DFT results

At the MACE-MPA-0 (machine-learned potential) level, Hf₃ZrC₃O in Pmmm, orthorhombic shows a ΔEf of -1.46 eV atom⁻¹.

At the PBE level, cadmium sulphide in P6₃mc, hexagonal (P = 1.5 GPa) shows a (V − V0)/V0 of -2.611 %.

At the r²SCAN level, Hf₅O₄N in R3̄m, rhombohedral (at the lattice parameters of Hf₅C₄N) shows an average nearest-neighbor distance ⟨dNN⟩ of 2.269 angstrom and a mean distance d_avg of the 6 nearest atoms from the O site of 2.330 angstrom.

According to PBE, L10 NiZn (-2.4% equibiaxial strain in (001)) has a relative change in the (001) interplanar spacing of 3.624 %.

According to GFN1-xTB (tight binding), WMoS₂Se₂ in P3m1, trigonal (+4.5% equibiaxial strain in (0001)) has an E(ε) − E(0) of 41.21 meV per atom and a mean in-plane stress (negative in compression) of 7.523 GPa.

According to PBEsol, La2FeTiO6 in Fm-3m has a N(E) within ~0.2 eV of EF of 0.260 states/eV per atom, a spin polarisation near the Fermi level of -92.50 % and a largest local spin magnetic moment μ_spin of 3.356 Bohr magnetons.

According to r²SCAN, Ag₂PdSnO₄ in I4̄m2, tetragonal has a N(E) within ~0.2 eV of EF of 0.271 states/eV per atom.

At the PBEsol level, BST50 in Cm, monoclinic (-0.8% equibiaxial strain in (010)) shows a harmonic mean of the directional hole effective masses of 1.152 m_0, an E(ε) − E(0) of 1.669 meV per atom and a mean in-plane stress (negative in compression) of -2.492 GPa.

At the PBE+D3(BJ) level, zinc blende indium(III) nitride (-1% equibiaxial strain in (001)) shows a softest optical mode frequency at q = 0 (negative if unstable) of 452.1 cm⁻¹.

According to PBEsol, InGaAs₂ in P3m1, trigonal has an average volume per atom of 25.4 Å³/atom.

According to PBEsol, KTO in Pm3̄m, cubic has a conduction-band effective mass of 0.40 m_0. When it is measured, the electron mass is 0.69 m_e (perovskite).

According to SCAN, ScP₂S₄Br in P4/mmm, tetragonal (remark: doubtful: it includes the strain energy of another functional's geometry) has a ΔEf of -0.52 eV atom⁻¹.

According to PBEsol, half-Heusler DyPtBi has a net magnetization of 1.62 Bohr magnetons per atom.

According to PET-OMat-S+D3(BJ) (machine-learned potential), LiAgSe in P2₁, monoclinic (+1.5% equibiaxial strain in (001)) (remark: doubtful) has an E(ε) − E(0) of 1.878 meV per atom and a mean in-plane stress (negative in compression) of 0.983 GPa.

According to LDA, 1T-FeCl2 in P-3m1 (remark: doubtful: it includes the strain energy of another functional's geometry) has a ΔEf of -0.81 eV atom⁻¹. Experimentally, FeCl2 (R-3m) has a formation enthalpy of -341.8 kJ/mol (298 K, review of thermochemical data).

According to HSE06@PBE, a sheet of In₃GaSe₃S (biaxially strained in plane by +2.4%) has an ionisation energy of 6.36 eV.

According to PET-OMat-S (machine-learned potential), PtPdAuCd in P2/m has an average volume per atom of 17.0 Å³/atom.

According to PBE0@PBE, NiAs-type magnesium telluride in P6₃/mmc, hexagonal has a theoretical minimum vertical band gap of 3.205 eV. In the lab, MgTe (F-43m) shows a band gap of 3.6 eV.

According to PBE, palladium monosilicide in Pm3̄m, cubic (P = 1.5 GPa) has an average volume per atom of 14.3 Å³/atom. Experimentally, PdSi (Pnma) at ambient pressure has a volume of 14.65 Å³/atom (diffraction).

According to LDA, simple cubic Bi in Pm-3m has a direction-averaged Drude plasma frequency of 11.53 eV, an intraband plasma energy for polarisation parallel to the basal plane of 11.55 eV and a product of resistivity and electron mean free path, averaged over directions of 6.604 10⁻¹⁶ Ω m².

At the MACE-MPA-0 (machine-learned potential) level, HfZrWN3 in P3m1 shows an average volume per atom of 11.5 Å³/atom.

At the PBEsol level, K₃NaCrCl₆ in R3̄m, rhombohedral (P = 4 GPa) shows a theoretical E_gap of 0.00 eV.

According to r²SCAN+rVV10, Sn2Mo2S7Se in Pm (remark: doubtful: it includes the strain energy of another functional's geometry) has a ΔEf of -0.44 eV atom⁻¹.

According to PBEsol, a sheet of MoReS4 (+1% uniaxial strain along a shortest lattice vector) (remark: without LO-TO splitting) has a top zone-centre optical mode of 412 cm⁻¹.

At the rev-vdW-DF2 level, NbWS₂Te₂ in P6̄m2, hexagonal (-3.6% equibiaxial strain in (0001)) shows an average volume per atom of 20.6 Å³/atom.

At the PBEsol0 level, Pb₃WO₅BrCl in Cmcm, orthorhombic (-3% equibiaxial strain in (010)) shows a theoretical E_gap of 3.84 eV.

According to PET-OMat-S (machine-learned potential), CoGe in Pm-3m has an average volume per atom of 12.5 Å³/atom.

At the PET-MAD-S 1.6 (machine-learned potential) level, ZrTiVSi₃ in Amm2, orthorhombic (+0.75% [001]/[010] shear strain) shows an E(ε) − E(0) of 0.261 meV per atom and a τ of 0.684 GPa.

At the LDA level, hexagonal tungsten mononitride in P6̄m2, hexagonal (+1.5% uniaxial deformation along [112̄0], cell otherwise fixed) shows a N(E) within ~0.2 eV of EF of 0.523 states/eV per atom and a mean Fermi velocity ⟨vF⟩ of 6.899 10⁵ m/s.

According to r²SCAN, NaTlO in P63mc (+0.5% biaxial strain in the (0001) plane) has a conduction-band effective mass of 0.29 m_0.

According to WC, Cd₂SSe in C2/m, monoclinic (+0.75% equibiaxial strain in (100)) has an average volume per atom of 21.1 Å³/atom.

At the r²SCAN level, Sc₂Al₃B₃N₈ in Pm, monoclinic (P = 4 GPa) shows a harmonic mean of the directional hole effective masses of 1.345 m_0.